Within hybrid DFT (HSE06), triclinic In6GaP7 (P1) is found to have a calculated largest eigenvalue gap in the neighborhood of the Fermi level of 1.512 eV and a calculated E_LUMO − E_HOMO of 1.512 eV. orthorhombic CdTe (Pmmn) was studied in hybrid DFT (HSE06), where its calculated largest eigenvalue gap in the neighborhood of the Fermi level equals 1.542 eV and its calculated E_LUMO − E_HOMO equals 1.542 eV. Measurements on CdTe (sphalerite, F-43m) find a band gap of 1.5 eV (at Γ). Within hybrid DFT (HSE06), monoclinic Pb3Sn3Se2Te4 (Cm) (remark: doubtful: the k-points may have missed a band edge, or a crossing of bands) is found to have a calculated largest eigenvalue gap in the neighborhood of the Fermi level of 0.480 eV and a calculated E_LUMO − E_HOMO of 0.480 eV. monoclinic CdHg3Zn2Te6 (Pm) was studied in evGW@r²SCAN, where its calculated largest eigenvalue gap in the neighborhood of the Fermi level equals 0.675 eV and its calculated E_LUMO − E_HOMO equals 0.675 eV. Neutral fluorine at an interstitial site (F_i) in tetragonal ordered Mo0.5W0.5O3 (P4mm) (32-atom cell) was studied in HSEsol (remark: doubtful), where its calculated largest eigenvalue gap in the neighborhood of the Fermi level equals 1.277 eV. Within WC, a neutral H interstitial in Ga3Al5P8 (Amm2) (32-atom cell) is found to have a calculated largest eigenvalue gap in the neighborhood of the Fermi level of 0.745 eV and a calculated E_LUMO − E_HOMO of 0.000 eV. Within r²SCAN+rVV10, tantalum at the zirconium position (TaZr) in triclinic ZrBr2I2 (P-1) (1 in 6) is found to have a calculated largest eigenvalue gap in the neighborhood of the Fermi level of 1.294 eV and a calculated E_LUMO − E_HOMO of 0.663 eV. Within DD-r²SCANH, silicon at the nickel position (SiNi) in O1-NiO2 (1 in 9) is found to have a calculated largest eigenvalue gap in the neighborhood of the Fermi level of 2.288 eV and a calculated E_LUMO − E_HOMO of 2.288 eV. Within hybrid DFT (HSE06), a neutral Li-on-S antisite in Li2SO4 (Cmcm) (42-atom cell) is found to have a calculated largest eigenvalue gap in the neighborhood of the Fermi level of 3.288 eV, a calculated E_LUMO − E_HOMO of 2.195 eV, a total spin moment m_s of the cell of 5 Bohr magnetons and a largest single-site spin moment (m_max) of 1.162 Bohr magnetons. Within HSE06+D3(BJ), monoclinic LiTlCl4 (C2/m) is found to have a calculated largest eigenvalue gap in the neighborhood of the Fermi level of 3.253 eV and a calculated E_LUMO − E_HOMO of 3.253 eV. Within HISS, Pb6S5Te (C2/m) is found to have a calculated largest eigenvalue gap in the neighborhood of the Fermi level of 1.063 eV and a calculated E_LUMO − E_HOMO of 1.063 eV. Within hybrid DFT (HSE06), the neutral silicon self-interstitial (Si_i) in hexagonal NaY3SiS7 (P63) (24-atom cell) is found to have a calculated largest eigenvalue gap in the neighborhood of the Fermi level of 1.686 eV and a calculated E_LUMO − E_HOMO of 1.686 eV. Tin at the silicon position (SnSi) in cubic antiperovskite Ca3SiO (1 in 7) was studied in HISS, where its calculated largest eigenvalue gap in the neighborhood of the Fermi level equals 0.667 eV and its calculated E_LUMO − E_HOMO equals 0.667 eV. As measured, undoped Ca3SiO (Pnma) has a band gap of 0.87 eV (powder, diffuse reflectance). Ba6Ni5O15 (R32) was studied in vdW-DF (remark: doubtful), where its calculated largest eigenvalue gap in the neighborhood of the Fermi level equals 0.338 eV. Within DFT (PBEsol), iodine at the astatine position (IAt) (4-fold site) in orthorhombic CsCaAt3 (Cmcm) (5.56% I) is found to have a calculated largest eigenvalue gap in the neighborhood of the Fermi level of 2.727 eV and a calculated E_LUMO − E_HOMO of 2.727 eV. Silver at the manganese position (AgMn) in orthorhombic MgMnHfSe4 (Imma) (1 in 4) was studied in B3PW91 (remark: doubtful: the moment doesn't fit the electron count, so bands are partly filled on this k-mesh), where its calculated largest eigenvalue gap in the neighborhood of the Fermi level equals 0.582 eV, its calculated E_LUMO − E_HOMO equals 0.000 eV, its total spin moment m_s of the cell equals 5 Bohr magnetons and its largest single-site spin moment (m_max) equals 4.447 Bohr magnetons. A neutral O vacancy (site 1 of 4) in Mg2CuAs2O8 (P-1) (26-atom cell) was studied in hybrid DFT (HSE06) (remark: doubtful), where its calculated largest eigenvalue gap in the neighborhood of the Fermi level equals 3.104 eV. Gallium at the zinc position (GaZn) (site 6 of 6) in trigonal ZnO (P3m1) (1 in 18) was studied in DFT (r2SCAN), where its calculated largest eigenvalue gap in the neighborhood of the Fermi level equals 0.803 eV and its calculated E_LUMO − E_HOMO equals 0.000 eV. Experimentally, undoped ZnO (P63mc) has a band gap of 3.2 eV (bulk). Within DSH, cadmium at the mercury position (CdHg) in monoclinic BeHg2Te3 (Cm) (1 in 12) is found to have a calculated largest eigenvalue gap in the neighborhood of the Fermi level of 1.412 eV and a calculated E_LUMO − E_HOMO of 1.412 eV. Within HSE12, Na substituting for Mg in Mg6MnO8 (Fm-3m) (16.7% Na) is found to have a calculated largest eigenvalue gap in the neighborhood of the Fermi level of 3.194 eV, a calculated E_LUMO − E_HOMO of 0.711 eV, a total spin moment m_s of the cell of 2 Bohr magnetons and a largest single-site spin moment (m_max) of 2.898 Bohr magnetons. Tin at the phosphorus position (SnP) in enargite-type Cu3PSe4 (1 in 4) was studied in hybrid DFT (HSE06) (remark: doubtful: the result may owe much to the strain of another method's geometry), where its calculated largest eigenvalue gap in the neighborhood of the Fermi level equals 0.846 eV and its calculated E_LUMO − E_HOMO equals 0.000 eV. Measurements on undoped Cu3PSe4 (Pmn21) find a band gap of 1.35 eV (optical band gap). Within PBE0, RbKPdBr4 (Pmmm) is found to have a calculated largest eigenvalue gap in the neighborhood of the Fermi level of 3.466 eV and a calculated E_LUMO − E_HOMO of 3.466 eV. Within DFT (r2SCAN), a neutral vacancy on the lanthanum sublattice (VLa) in double perovskite MgLa2GeO6 (30-atom cell) is found to have a calculated largest eigenvalue gap in the neighborhood of the Fermi level of 4.125 eV and a calculated E_LUMO − E_HOMO of 0.000 eV. Indium at the phosphorus position (InP) in wurtzite-derived Mg2PN3 (1 in 8) was studied in HISS, where its calculated largest eigenvalue gap in the neighborhood of the Fermi level equals 3.013 eV, its calculated E_LUMO − E_HOMO equals 1.773 eV, its total spin moment m_s of the cell equals 2 Bohr magnetons and its largest single-site spin moment (m_max) equals 0.653 Bohr magnetons. In experiments on undoped Mg2PN3 (Cmc21), the band gap is 5.0 eV (powder, diffuse reflectance). The neutral potassium self-interstitial (K_i) in orthorhombic K2CuBr3 (Pnma) (48-atom cell) was studied in hybrid DFT (HSE06), where its calculated largest eigenvalue gap in the neighborhood of the Fermi level equals 3.447 eV and its calculated E_LUMO − E_HOMO equals 0.000 eV. Within DFT (PBEsol), Re substituting for Ga (site 2 of 2) in CaGa4O7 (C2/c) (1 in 8) is found to have a calculated largest eigenvalue gap in the neighborhood of the Fermi level of 1.801 eV and a calculated E_LUMO − E_HOMO of 0.270 eV. Within hybrid DFT (HSE06), lead at the germanium position (PbGe) (site 3 of 3) in orthorhombic BaGe2 (1 in 32) is found to have a calculated largest eigenvalue gap in the neighborhood of the Fermi level of 0.941 eV and a calculated E_LUMO − E_HOMO of 0.941 eV. As measured, undoped BaGe2 (orthorhombic, Pnma) has a band gap of 1.0 eV. Al incorporated on the Bi sublattice in SrBi₂O₆ (P3̄1m, no. 162) (site fraction 1/6) was studied in DFT (r2SCAN), where its calculated largest eigenvalue gap in the neighborhood of the Fermi level equals 0.965 eV and its calculated E_LUMO − E_HOMO equals 0.065 eV. Experiment gives undoped SrBi2O6 (P-31m) an optical gap of 2.0 eV (diffuse reflectance). Boron at the germanium position (BGe) (site 2 of 3) in trigonal Ge3Zr2TiO9 (P3) (1 in 9) was studied in DFT (LDA), where its calculated largest eigenvalue gap in the neighborhood of the Fermi level equals 1.941 eV and its calculated E_LUMO − E_HOMO equals 0.101 eV. A neutral Se vacancy (site 1 of 5) in MgZn6Se5Te2 (R3m) (42-atom cell) was studied in B1WC, where its calculated largest eigenvalue gap in the neighborhood of the Fermi level equals 1.249 eV and its calculated E_LUMO − E_HOMO equals 1.249 eV. NaGaGeO4 (I-4) was studied in RS-DDH, where its calculated largest eigenvalue gap in the neighborhood of the Fermi level equals 6.991 eV and its calculated E_LUMO − E_HOMO equals 6.991 eV. Within HSE06+D3(BJ), a neutral vacancy on the selenium sublattice (VSe) (site 2 of 3) in monoclinic ordered GaSe0.75S0.25 (C2/m) (32-atom cell) is found to have a calculated largest eigenvalue gap in the neighborhood of the Fermi level of 0.948 eV and a calculated E_LUMO − E_HOMO of 0.948 eV.